First-principles data

Within r²SCAN+rVV10, Tl$_3$AgO$_2$F$_4$ in No. 11 is found to have an energy of formation of -1.4 eV/atom.
Within r2SCAN, CaGdPt$_2$ in No. 225 is found to have an energy of formation of -1.1 eV/atom.
Within r2SCAN, RbIr$_2$Si$_2$ in No. 139 is found to have an energy of formation of -0.5 eV/atom.
Li$_4$NCl in No. 166 was studied in r2SCAN, where its energy of formation equals -1.0 eV/atom.
KSn$_2$Cl$_5$ in No. 140 was studied in r²SCAN+rVV10, where its energy of formation equals -1.5 eV/atom.
ilmenite-type ZnTiO$_3$ in No. 148 was studied in r²SCAN+rVV10, where its energy of formation equals -2.7 eV/atom. Experiment gives ZnTiO3 (R-3) a formation enthalpy of -2.681 eV/atom (298 K).
Within r²SCAN+rVV10, Ba$_2$Si in No. 62 is found to have an energy of formation of -0.5 eV/atom. In experiments on it, the formation enthalpy is -107 kJ/mol (powder, Knudsen effusion vapour pressures).
K$_{13}$Mg(PO$_4$)Te$_6$ in No. 166 was studied in r2SCAN, where its energy of formation equals -1.6 eV/atom.
SmRu2CP in Cmcm was studied in r2SCAN, where its energy of formation equals -0.8 eV/atom.
Within r2SCAN, LaScS$_3$ in No. 62 is found to have an energy of formation of -2.4 eV/atom.
Within r²SCAN+rVV10, BaAuSb in P63/mmc is found to have an energy of formation of -1.1 eV/atom.
CsAc2Te3 in P-3m1 was studied in r2SCAN, where its energy of formation equals -1.8 eV/atom.
Within r2SCAN, BiAsO4 in P21/c is found to have an energy of formation of -1.4 eV/atom. In the lab, BiAsO4 (phase not stated) shows a formation enthalpy of -795.21 kJ/mol, or -1.3736 eV/atom (298.15 K).
Ta$_7$Mo$_2$Sb in No. 129 was studied in r²SCAN+rVV10, where its energy of formation equals -0.1 eV/atom.
Ba$_2$NiCu$_2$N$_2$ in No. 64 was studied in r2SCAN, where its energy of formation equals -0.4 eV/atom.
Within r²SCAN+D4, ThPBr in No. 59 is found to have an energy of formation of -1.6 eV/atom.
Within PBEsol, Na$_3$AsS$_4$ in No. 114 is found to have an energy of formation of -0.8 eV/atom.
Within r2SCAN, Nb$_{10}$Ni$_2$Sn$_6$O in No. 189 (no spin) is found to have an energy of formation of -0.3 eV/atom.
Within r²SCAN+rVV10, PbLaO$_2$Br in No. 63 is found to have an energy of formation of -2.5 eV/atom.
CuZnTe2 in Pmc21 was studied in PBE, where its energy of formation equals -0.2 eV/atom.
CsLaRu4As4 in P4/mmm was studied in PBE, where its energy of formation equals -0.6 eV/atom.
Within r2SCAN, AcCo$_2$As$_2$ in No. 139 is found to have an energy of formation of -0.7 eV/atom.
Within r2SCAN, La$_3$Mg$_3$Ni$_2$Zn in No. 189 is found to have an energy of formation of -0.2 eV/atom.
Within r2SCAN, La$_6$Y$_3$Ni$_6$H in No. 148 (no spin) is found to have an energy of formation of -0.3 eV/atom.
Th$_2$Mo in No. 140 was studied in r²SCAN+rVV10, where its energy of formation equals 0.2 eV/atom.
Within r²SCAN+D4, HfNCl in R-3m is found to have an energy of formation of -2.2 eV/atom.
Within r2SCAN, LiScTiO$_4$ in No. 91 is found to have an energy of formation of -3.3 eV/atom.
CsPbZrF$_7$ in No. 63 was studied in r2SCAN, where its energy of formation equals -3.4 eV/atom.
TiOBr$_2$ in No. 44 was studied in r²SCAN+rVV10, where its energy of formation equals -2.0 eV/atom.
ZrSnS$_3$ in No. 62 was studied in PBEsol, where its energy of formation equals -1.1 eV/atom.
Within optB86b-vdW, ThZrO$_2$Se$_2$ in No. 99 is found to have an energy of formation of -2.7 eV/atom.
CeIr in Cmcm was studied in r²SCAN+rVV10, where its energy of formation equals -0.8 eV/atom.